Calculated properties

Task: estimate the DFT-r2SCAN result for YBiO3 (space group C2/c).
Answer: slope of E_g versus pressure -24.9 meV/GPa, calculated V(dE_g/dV) 1.62 eV, calculated slope of the minimum direct gap vs. ln(V/V_0) 1.60 eV and B 65.1 GPa

Q: What does DFT-r2SCAN give for KMgCl₃ (potassium magnesium chloride) (space group P4/mbm, tetragonal)?
A: The slope of E_g versus pressure is 174 meV/GPa, the calculated V(dE_g/dV) is -6.10 eV, the calculated slope of the minimum direct gap vs. ln(V/V_0) is -5.44 eV and the B is 35.1 GPa.

Task: estimate the r2SCAN+rVV10 result for Ba₂SiS₄ (barium thiosilicate) (space group P2₁/m, monoclinic).
Answer: slope of E_g versus pressure -22.2 meV/GPa, calculated V(dE_g/dV) 0.75 eV, calculated slope of the minimum direct gap vs. ln(V/V_0) 0.67 eV and B 33.8 GPa

Q: What does DFT-r2SCAN give for GaAlTeO₆ (space group P4₂nm, tetragonal)?
A: The slope of E_g versus pressure is 46.5 meV/GPa, the calculated V(dE_g/dV) is -10.2 eV, the calculated slope of the minimum direct gap vs. ln(V/V_0) is -10.2 eV and the B is 219 GPa.

Q: What does r2SCAN+rVV10 give for C₁₄H₂₄Cl₂N₄O₁₀ (space group P1̄, triclinic)?
A: The slope of E_g versus pressure is -52.3 meV/GPa, the calculated V(dE_g/dV) is 0.92 eV, the calculated slope of the minimum direct gap vs. ln(V/V_0) is 1.14 eV and the B is 17.7 GPa.

Q: What does DFT-r2SCAN give for Rb₂Be₂Si₂O₇ (space group Pnn2, orthorhombic)?
A: The slope of E_g versus pressure is 107 meV/GPa, the calculated V(dE_g/dV) is -5.38 eV, the calculated slope of the minimum direct gap vs. ln(V/V_0) is -5.38 eV and the B is 50.1 GPa.

Q: What does DFT-r2SCAN give for NH4La(SO4)2 (space group P21/m)?
A: The slope of E_g versus pressure is 78.6 meV/GPa, the calculated V(dE_g/dV) is -3.30 eV, the calculated slope of the minimum direct gap vs. ln(V/V_0) is -3.38 eV and the B is 42.0 GPa.

Q: What does DFT-r2SCAN give for AgMg(SO₄)₂ (space group P2₁/c, monoclinic)?
A: The slope of E_g versus pressure is 13.2 meV/GPa, the calculated V(dE_g/dV) is -0.76 eV, the calculated slope of the minimum direct gap vs. ln(V/V_0) is -0.84 eV, the logarithmic volume derivative of the magnetic moment is -0.17 and the B is 57.7 GPa.

Q: What does DFT-r2SCAN give for Li₆NBr₃ (space group Fm3̄m, cubic)?
A: The slope of E_g versus pressure is 98.9 meV/GPa, the calculated V(dE_g/dV) is -2.64 eV, the calculated slope of the minimum direct gap vs. ln(V/V_0) is -2.87 eV and the B is 26.7 GPa.

Task: estimate the DFT-r2SCAN result for CeRhAs (space group Pnma).
Answer: slope of E_g versus pressure -3.7 meV/GPa, calculated V(dE_g/dV) 0.35 eV, calculated slope of the minimum direct gap vs. ln(V/V_0) 0.15 eV, logarithmic volume derivative of the magnetic moment 9.06 and B 93.5 GPa
In the lab, it shows a bulk modulus of 70 GPa (250 K, synchrotron powder XRD in a diamond anvil cell to 2.5 GPa).

Task: estimate the DFT-r2SCAN result for RhSi3P2 (space group P1).
Answer: slope of E_g versus pressure 15.3 meV/GPa, calculated V(dE_g/dV) -1.93 eV, calculated slope of the minimum direct gap vs. ln(V/V_0) -2.20 eV and B 126 GPa

Q: What does DFT-r2SCAN give for Ba₃Bi₂WO₉ (space group P3̄c1, trigonal)?
A: The slope of E_g versus pressure is -38.8 meV/GPa, the calculated V(dE_g/dV) is 4.05 eV, the calculated slope of the minimum direct gap vs. ln(V/V_0) is 4.05 eV and the B is 104 GPa.

Q: What does r2SCAN+rVV10 give for Li2C6H4O8S2·2H2O (space group P-1)?
A: The slope of E_g versus pressure is -31.1 meV/GPa, the calculated V(dE_g/dV) is 0.76 eV, the calculated slope of the minimum direct gap vs. ln(V/V_0) is 0.86 eV and the B is 24.6 GPa.

Q: What does r2SCAN+rVV10 give for CsICl6 (space group C2/c)?
A: The slope of E_g versus pressure is -79.9 meV/GPa, the calculated V(dE_g/dV) is 1.11 eV, the calculated slope of the minimum direct gap vs. ln(V/V_0) is 0.75 eV and the B is 13.8 GPa.

Task: estimate the DFT-r2SCAN result for RuAl₃ (space group P4₂/mnm, tetragonal).
Answer: slope of E_g versus pressure -32.3 meV/GPa, calculated V(dE_g/dV) 3.87 eV, calculated slope of the minimum direct gap vs. ln(V/V_0) 2.61 eV and B 120 GPa

Task: estimate the r2SCAN+rVV10 result for thiourea (CH₄N₂S) (space group Pnma, orthorhombic).
Answer: slope of E_g versus pressure -117 meV/GPa, calculated V(dE_g/dV) 1.42 eV, calculated slope of the minimum direct gap vs. ln(V/V_0) 1.17 eV and B 12.1 GPa
In the lab, it shows a bulk modulus of 7.68 GPa (at 273 K, from ultrasonic elastic constants, on a single crystal).

Task: estimate the DFT-r2SCAN result for CaMg₂MoN₄ (space group Pmn2₁, orthorhombic).
Answer: slope of E_g versus pressure 21.9 meV/GPa, calculated V(dE_g/dV) -2.43 eV, calculated slope of the minimum direct gap vs. ln(V/V_0) -2.81 eV and B 111 GPa

Task: estimate the r2SCAN+rVV10 result for La₂I₅ (space group P2₁/m, monoclinic).
Answer: slope of E_g versus pressure -74.7 meV/GPa, calculated V(dE_g/dV) 1.34 eV, calculated slope of the minimum direct gap vs. ln(V/V_0) 0.32 eV, logarithmic volume derivative of the magnetic moment 0.18 and B 18.0 GPa

Task: estimate the DFT-r2SCAN result for LiYMo₂O₈ (lithium yttrium molybdate) (space group P1̄, triclinic).
Answer: slope of E_g versus pressure -46.5 meV/GPa, calculated V(dE_g/dV) 2.26 eV, calculated slope of the minimum direct gap vs. ln(V/V_0) 2.02 eV and B 48.6 GPa

Q: What does r2SCAN+rVV10 give for MgCd₄S₅ (space group I4̄, tetragonal)?
A: The slope of E_g versus pressure is 44.3 meV/GPa, the calculated V(dE_g/dV) is -2.77 eV, the calculated slope of the minimum direct gap vs. ln(V/V_0) is -2.77 eV and the B is 62.6 GPa.

Q: What does DFT-r2SCAN give for MgF₂ (magnesium fluoride) (space group Imma, orthorhombic)?
A: The slope of E_g versus pressure is 32.3 meV/GPa, the calculated V(dE_g/dV) is -1.63 eV, the calculated slope of the minimum direct gap vs. ln(V/V_0) is -1.94 eV and the B is 50.6 GPa.
In the lab, MgF2 (rutile, P42/mnm) shows a bulk modulus of 100.13 GPa (single crystal, 293 K, isothermal, Hill average from single-crystal constants, ultrasonic pulse).

Q: What does r2SCAN+rVV10 give for C₂₀H₁₂CuN₂O₄ (space group C2/c, monoclinic)?
A: The slope of E_g versus pressure is -48.2 meV/GPa, the calculated V(dE_g/dV) is 0.97 eV and the B is 20.1 GPa.

Q: What does DFT-r2SCAN give for monoclinic europium(III) oxide?
A: The slope of E_g versus pressure is 18.9 meV/GPa, the calculated V(dE_g/dV) is -2.19 eV, the calculated slope of the minimum direct gap vs. ln(V/V_0) is -1.71 eV, the logarithmic volume derivative of the magnetic moment is 0.11 and the B is 116 GPa.
Experimentally, it has a bulk modulus of 159 GPa (give or take 9, by x-ray diffraction under pressure).

Q: What does DFT-r2SCAN give for SrCa₂PdO₅ (space group Immm, orthorhombic)?
A: The slope of E_g versus pressure is 12.6 meV/GPa, the calculated V(dE_g/dV) is -1.61 eV, the calculated slope of the minimum direct gap vs. ln(V/V_0) is -2.90 eV and the B is 127 GPa.